Computed values

r2SCAN+rVV10 predicts that LaTlI (space group R-3m) has a V/N of 37 Å³ per atom.

r2SCAN gives Zn11MgSc (space group C2/m) a V/N of 15 Å³ per atom.

r2SCAN predicts that Ag5OF5 (space group C2/m) has a V/N of 15 Å³ per atom.

r2SCAN gives AlPtSc4 (space group F-43m) a V/N of 21 Å³ per atom.

r2SCAN predicts that Fe13Y3B2 (space group P6/mmm) has a V/N of 14 Å³ per atom.

r2SCAN predicts that Rh2Yb (space group Fd-3m) has a V/N of 17 Å³ per atom. When Rh2Yb (Fd-3m) is measured, the volume is 17.10 Å³/atom (diffraction).

r2SCAN gives LaNpO6H2 (space group P-1) a V/N of 13 Å³ per atom.

r2SCAN+rVV10 gives Sr2PaS4 (space group Pbam) a V/N of 27 Å³ per atom.

r2SCAN predicts that GaNi4Ca2As3 (space group P-4m2) has a V/N of 16 Å³ per atom.

r2SCAN gives Al5Ga3 (space group Cmmm) a V/N of 16 Å³ per atom.

r2SCAN gives Na2NpVO6 (space group C2/m) a V/N of 12 Å³ per atom.

r2SCAN+U predicts that KMn3FeO8 (space group Cm) has a V/N of 11 Å³ per atom.